DFT results

| crystal | space group | system | method | remark | result | experiment |
|---|---|---|---|---|---|---|
| vysotskite (palladium sulfide) | P4$_2$/m | substitutional Bi impurity at the Pd site (site 3 of 3), site fraction 1/16 | PBEsol | - | substitutional energy 0.77 eV | - |
| CoNi4Cu5 | C2/m | (100) surface, 6.2 Å film | PBEsol+DMFT | - | calculated energy band gap 0.00 eV | - |
| Cd1 S6 Te2 Zn7 | Cm | - | r2SCAN+D4 | - | calculated largest gap near E$_F$ 1.289 eV; calculated E$_{LUMO}$ − E$_{HOMO}$ 1.289 eV | - |
| In6As5Sb | P-1 | neutral In vacancy (next to 6 As), 24-atom cell, from the pure elements | PBEsol | - | formation energy 1.77 eV | - |
| Lu1 Pt1 Sn1 (10$\bar{1}$0) | P$\bar{6}$2m | 6.4 Å slab | r2SCAN | - | near-Fermi-level density of states (DOS, window half-width ≈ 0.2 eV) 0.634 states/eV per atom | - |
| C11b molybdenum digermanide | - | substitutional Be impurity at the Ge site, site fraction 1/18 | r2SCAN | - | near-Fermi-level density of states (DOS, window half-width ≈ 0.4 eV) 0.284 states/eV per atom | - |
| Ba3MgAg3 | P-1 | - | r2SCAN | - | cell parameter a 4.765 Å; cell parameter along the b axis 6.942 Å; unit-cell edge length c 15.68 Å | - |
| Fe8CoNi | P3m1 | Al substituting for Fe (site 5 of 8), 4.17% Al | r2SCAN | - | near-Fermi-level density of states (DOS, window half-width ≈ 0.4 eV) 0.933 states/eV per atom; spin polarization near E$_F$ -67.85 %; net spin magnetic moment per cell 65.17 Bohr magnetons; largest local spin magnetic moment μ$_{spin}$ 2.632 Bohr magnetons | - |
| Bi1 O6 Pt1 Ra1 | P312 | neutral native O interstitial, 27 atoms per supercell, pure elements as reference | r2SCAN+rVV10 | - | formation energy 2.97 eV | - |
| C8 Nb1 Ta7 | P2/m | substitutional B impurity at the C site (site 4 of 4), site fraction 1/16 | PBEsol | - | near-Fermi-level density of states (DOS, window half-width ≈ 0.4 eV) 0.314 states/eV per atom | - |
| ε-molybdenum trioxide | - | substitutional Pd impurity at the Mo site, site fraction 1/8 | rVV10 | doubtful: the cell isn't fully relaxed | substitutional energy 9.85 eV | - |
| Cd1 Hg4 Se4 Te1 (100) | I$\bar{4}$m2 | 8.8 Å slab | vdW-DF-cx | doubtful: it includes the strain energy of another functional's geometry | surface energy γ 0.29 J/m2 | - |
| V$_3$S$_4$ (trivanadium tetrasulfide) | P6$_3$/m | - | r2SCAN | - | cell parameter a 9.089 Å; unit-cell edge length c 3.233 Å | a = 9.099, c = 3.297 Å (100 K, diffraction) |
| In$_2$Se (indium(I) selenide) | P6$_3$/mmc | (0001) facet, 16.9 Å slab | r2SCAN+SOC | - | surface energy γ 0.20 J/m2 | - |
| Mg5Sc3 | Cmmm | - | HSE03 | - | near-Fermi-level density of states (DOS, window half-width ≈ 0.4 eV) 0.689 states/eV per atom | - |
| Sc3Hf2ZrN6 | C2/m | - | HSE06 | - | near-Fermi-level density of states (DOS, window half-width ≈ 0.4 eV) 0.190 states/eV per atom | - |
| VSe$_2$ (vanadium diselenide) | P6$_3$/mmc | 2D slab, number of layers: 2 | r2SCAN | - | total magnetic moment per atom 0.35 μB per atom | - |
| Pb3SnS2Se2 | P4/mmm | (110) surface, 11.9 Å film | HSE06 | - | ionization energy 4.67 eV | - |
| IrB (iridium monoboride) | P$\bar{6}$m2 | (11$\bar{2}$0) facet, 13.6 Å slab | PBEsol | - | work function 5.44 eV | - |
| Al1 Ni1 Ti2 (100) | I4/mmm | 6.2 Å slab | LDA | - | work function 4.16 eV | - |
| Co1 Pt2 (110) | I4$_1$/amd | 8.0 Å slab | PBEsol | - | average nearest-neighbor distance 2.543 Å; distance between the top and bottom atomic planes of the slab 6.538 Å; minimum distance between any two atoms 2.470 Å | - |
| C6 Hf2 Ta6 V1 | Immm | - | r2SCAN | - | calculated energy band gap 0.00 eV | - |
| Br4 Cl2 K2 Nb1 (001) | C2/m | 11.8 Å slab | LDA | - | near-Fermi-level density of states (DOS, window half-width ≈ 0.2 eV) 1.091 states/eV per atom | - |
| Al1 Cs1 Se2 | Ama2 | substitutional Si impurity at the Al site, site fraction 1/8 | LDA | - | net spin magnetic moment per cell 1 Bohr magnetons; largest local spin magnetic moment μ$_{spin}$ 0.356 Bohr magnetons | - |
| Ba2 S1 Se3 Si1 | P2$_1$/m | neutral Se-site vacancy (site 2 of 2), 28-atom simulation cell | PBE0-1/3 | - | calculated largest gap near E$_F$ 4.194 eV; calculated E$_{LUMO}$ − E$_{HOMO}$ 4.194 eV | - |
| In2SbSe | P4/mmm | - | HSE06 | - | near-Fermi-level density of states (DOS, window half-width ≈ 0.2 eV) 0.270 states/eV per atom; average Fermi velocity 10.77 10⁵ m/s | - |
| Cd3 Hg2 S3 Se2 | C2 | - | r2SCAN+rVV10 | - | formation enthalpy -0.56 eV per atom | - |
| Nb1 O4 Ru1 | P$\bar{4}$2$_1$m | - | r2SCAN | - | cell parameter a 4.789 Å; unit-cell edge length c 5.791 Å | - |
| Mn1 Ti1 V2 (100) | Immm | 8.8 Å slab | LDA | - | total magnetic moment per atom 0.32 μB per atom | - |
| Sc$_2$C (discandium carbide) | P$\bar{3}$m1 | substitutional Pb impurity at the Sc site, site fraction 1/18 | PBEsol | - | substitutional energy 1.61 eV | - |
| Ge1 O4 Sn1 | I4$_1$md | - | rev-vdW-DF2 | - | calculated minimum direct band gap 1.350 eV | - |
| Mg2LaZnP3 | P63/mmc | Sb substituting for P (3-fold site), 1 in 18 | r2SCAN | - | substitutional energy 0.99 eV | - |